Calculations on PtTmZn4 (P63/mmc, hexagonal) with PBEsol, harmonic yield a lowest non-acoustic phonon frequency at Γ using the PBEsol functional (negative values denote imaginary modes) of 48 cm^-1, a GGA-PBEsol frequency of the top Gamma-point phonon excluding the LO shift of 289 cm^-1, a PBEsol-calculated frequency of the lowest-lying cell-doubling phonon (negative for an unstable mode) of 37 cm^-1, a most negative imaginary-mode wavenumber calculated with the PBEsol functional (0 if none) of 0 cm^-1, a highest phonon frequency calculated with PBEsol of 289 cm^-1 and a PBEsol mean phonon frequency ⟨ω⟩ of 130 cm^-1.
With r²SCAN+rVV10, we obtain for ordered Bi2Te1.5Se1.5 (R-3m, rhombohedral) a V/N of 32.1 Å³/atom.
Calculations on Cl4MgRb2 (I4/mmm, tetragonal) with r²SCAN0 yield a calculated E_g^dir of 7.67 eV, a mass per unit volume of 2.79 g/cc and an energy relative to competing phases of -5 meV atom⁻¹.
Calculations on tetragonal Ruddlesden–Popper La4Ni3O10 with r²SCAN yield a V/N of 12.1 Å³/atom. When La4Ni3O10 (Cmce) is measured, the volume is 12.16 Å³/atom (diffraction).
With r²SCAN+U, we obtain for Co3F12Pd (P-1, triclinic) a net magnetic moment μ of 0.19 μB/atom.
With r²SCAN+rVV10, we obtain for LiBaP (P-6m2) a mass per unit volume of 3.87 g/cc, an energy relative to competing phases of 38 meV atom⁻¹ and a cohesive energy of 3.54 eV per atom.
With GGA-PBE, we obtain for B2ReV (Amm2, orthorhombic) a net magnetic moment μ of 0.00 μB/atom.
With r²SCAN+U, we obtain for Ba2CeO6W (R-3, rhombohedral) an E_form of -3.08 eV per atom.
With r²SCAN, we obtain for ScCuSi (Pnma) a bulk modulus of 121 GPa.
Calculations on Nb2O3I4 (C2) with r²SCAN+rVV10 yield a mass per unit volume of 5.04 g/cc, an energy relative to competing phases of 84 meV atom⁻¹ and a cohesive energy of 4.68 eV per atom.
Calculations on vacancy-ordered double perovskite Cs2PdCl6 (Fm-3m) with GGA-PBE yield a calculated E_gap of 1.44 eV.
With HSE, we obtain for CuNaS4Y2 (R3m, rhombohedral) a calculated E_gap of 2.38 eV.
Calculations on Ta5V16Zr3 (P3m1, trigonal) with r²SCAN yield an E_form of -0.05 eV per atom.
Calculations on Hg4NiRh (P4/mmm, tetragonal) with r²SCAN yield a mass per unit volume of 13.05 g/cc, a cohesive energy of 1.98 eV per atom and an electronic density of states at the Fermi level N(E_F) of 0.37 per eV per atom.
With HSE, we obtain for InLu3O6 (R3, rhombohedral) a net magnetic moment μ of 0.00 μB/atom.
Calculations on I4K2Te (P4/mmm, tetragonal) with r²SCAN yield a net magnetic moment μ of 0.00 μB/atom.
Calculations on Ba2CuO4 (I4/mmm, tetragonal) with r²SCAN yield an E_form of -1.93 eV per atom.
Calculations on MnClF (Pmn21) with r²SCAN yield a mass per unit volume of 3.62 g/cc, an energy relative to competing phases of 53 meV atom⁻¹ and a cohesive energy of 4.00 eV per atom.
Calculations on Ga2Ge4Mn6Nb (P6/mmm, hexagonal) with r²SCAN yield an E_form of -0.19 eV per atom.
With r²SCAN+U, we obtain for GaLa2NiO6 (C2/m, monoclinic) a mass per unit volume of 7.14 g/cc and an energy relative to competing phases of 27 meV atom⁻¹.
Calculations on Cu2OsSi3Ta3 (Amm2, orthorhombic) with GGA-PBE yield a net magnetic moment μ of 0.00 μB/atom.
With r²SCAN, we obtain for Li4O4Ru (C2/m, monoclinic) a mass per unit volume of 3.47 g/cc, an energy relative to competing phases of 4 meV atom⁻¹ and a cohesive energy of 4.47 eV per atom.
With r²SCAN, we obtain for LiN2Sr (Amm2, orthorhombic) a mass per unit volume of 3.85 g/cc, an energy relative to competing phases of 166 meV atom⁻¹, a cohesive energy of 3.67 eV per atom and an electronic density of states at the Fermi level N(E_F) of 0.32 per eV per atom.
With r²SCAN, we obtain for RuReO4 (C2/m) a net magnetic moment μ of 0.00 μB/atom.
Calculations on F6Mn2Na (P1, triclinic) with r²SCAN+U yield a V/N of 13.4 Å³/atom.
Calculations on B2MnSm (Pnma, orthorhombic) (compare: mixture) with GGA-PBEsol (remark: 4f levels left out) yield an E_g (PBEsol) of 0.00 eV.
Calculations on AsCoMnO6 (P42nm, tetragonal) with GGA-PBE yield a maximum local magnetic moment of 2.26 Bohr magnetons, a saturation magnetization of 0.00 T and a min(E_non-FM) − E_FM of -11 meV per magnetic atom.
Calculations on CaNi2Zn3 (P6/mmm) with GGA-PBE yield an E_form of -0.30 eV per atom.
With r²SCAN+rVV10, we obtain for ZnMn4S5 (P3m1) a mass per unit volume of 3.57 g/cc, an energy relative to competing phases of 9 meV atom⁻¹ and a cohesive energy of 4.16 eV per atom.
With r²SCAN+rVV10, we obtain for Ag2InAlTe4 (I-4) a mass per unit volume of 5.66 g/cc, an energy relative to competing phases of 0 meV atom⁻¹ and a cohesive energy of 3.20 eV per atom.
With HSE, we obtain for Li5N3Si (C2221, orthorhombic) a calculated E_gap of 4.44 eV.
Calculations on Y4CoC2O (P63/mmc) (no spin) with r²SCAN yield a mass per unit volume of 5.58 g/cc, a cohesive energy of 5.82 eV per atom and an electronic density of states at the Fermi level N(E_F) of 0.365 per eV per atom.